Simulation summary

Crystal, Symmetry, measured, Theory, Remark, E_form [eV per atom]
TiNi2Si, Fm-3m, -, PBEsol, -, -0.69
KAg₃ZrSe₄, P4̄3m, -, HSE06, doubtful: it includes the strain energy of another functional's geometry, -0.89
WHfS₂Se₂, R3m, -, LDA, -, -1.09
HfTaW₄C₄, P2/m, -, HSE06, -, -0.33
Cs₂NaAsBrCl₅, I4mm, -, HSE06, -, -1.52
SrCaPbSnO₆, Pc, -, GAM, -, -1.74
HgZnSe₂, P6₃mc, -, OFR2, doubtful: it includes the strain energy of another functional's geometry, -0.45
CaSnN2, I-42d, -, PBEsol, -, -0.51
GdNiAs, P63/mmc, -, r2SCAN, -, -1.14
ZrTiAg, P4/mmm, -, HSE06, -, -0.04
CuAu-ordered copper indium disulfide, P4̄m2, "CuInS2 (I-42d): formation enthalpy = -222 kJ/mol (give or take 0.034, from 902 to 1,110 K, by Knudsen-cell mass spectrometry)", LDA, -, -0.60
TiW₃, Immm, -, HSE06, -, -0.03
MgLu₂GeO₆, R3, -, SevenNet-0+D3(BJ) (machine-learned potential), -, -3.00
BaAgSi₂P₃, P2₁/m, -, PBEsol, -, -0.47
CaInSeS, R3m, -, r2SCAN, -, -1.33
LiBiW2O8, I-4, -, r2SCAN, -, -2.14